Simulation summary

* cinnabar cadmium(II) telluride in P3₁21, no. 152, (101̄0) slab, 17.0 Å thick film: HSE06@PBE CBM depth below vacuum 3.9 eV; vs experimental value: CdTe (zinc blende, F-43m): electron affinity 4.28 eV (300 K)
* 4H hexagonal elemental silver, (0001) slab, 7.0 Å thick film: PW91 electron work function 4.5 eV; vs experimental value: Ag (phase not stated): work function 4.64 eV (one particular crystal face)
* hafnium dioxide (HfO₂) in P4₂/nmc, no. 137: PBEsol theoretical minimum direct band gap 4.605 eV; vs experimental value: HfO2 (monoclinic, P21/c): smallest direct gap 5.61 eV (powder, 300 K, diffuse reflectance)
* gallium(II) telluride (GaTe), point defect Te_Ga[0] in a sheet, Te-rich limit, 36-atom supercell: PBE+D3 (remark: doubtful: it includes the strain energy of another functional's geometry) energy of formation 1.7 eV
* In₃Al₃N₄As₂ in P3m1, no. 156, point defect V_N[0] (site 3 of 4), 36-atom supercell: r²SCAN electronic density of states near the Fermi level (within about 0.4 eV) 0.117 states/eV per atom
* MgCd2ZnS4 in P3m1: PBEsol static k value 9
* SnGeSi5C5 in Cm: PET-OMat-S (machine-learned potential) atomic volume 18 Å^3/atom
* zinc-blende cadmium(II) sulfide, (110) slab, 18.8 Å thick film: PBE CBM depth below vacuum 4.7 eV; vs experimental value: CdS (P63mc): electron affinity 4.5 eV
* AgIn in P6̄m2, no. 187, (112̄0) slab, 7.9 Å thick film: vdW-DF-cx (remark: doubtful: it includes the strain energy of another functional's geometry) surface energy γ 0.8 J/m2
* Ca2Pb3Sn3 in P-4m2, Y substituting for Ca (next to 4 Pb and 8 Sn), 12.5% Y: PBEsol lattice parameter along the a axis 4.779 angstrom, lattice parameter c 9.527 angstrom, avg. dopant–NN distance (12 neighbors) 3.350 angstrom, change in average atomic volume -0.554 %
* Al₃P₂As in I4̄m2, no. 119, (100) slab, 7.9 Å thick film: r2SCAN+D3(BJ) VBM depth below vacuum 5.8 eV
* InSb in Cmc21, Ti substituting for In, under +3.6% of biaxial strain in the (11-20) plane, 12.5% Ti: PBE lattice parameter along the a axis 4.532 angstrom, unit-cell edge length b 8.365 angstrom, lattice parameter c 7.946 angstrom, avg. dopant–NN distance (4 neighbors) 2.789 angstrom, change in average atomic volume -1.335 %
* CoSi, (110) film, about 10 Å thick, with Ir for the outermost Co: LDA net magnetization 0.1 μ_B/atom
* CoNiSi₄ in Fddd, no. 70, point defect V_Co[0], pure-element reservoirs, 24-atom supercell: PBE energy of formation 3.0 eV
* calcium fluoride hydride (CaHF) in F4̄3m, no. 216, (110) slab, 5.7 Å thick film: PBE+D3(BJ) theoretical band gap Eg 4.0 eV
* indium(III) nitride (InN), point defect Cᵢ[0], In-rich limit, 36-atom supercell: MACE-MPA-0 (machine-learned potential) energy of formation 2.6 eV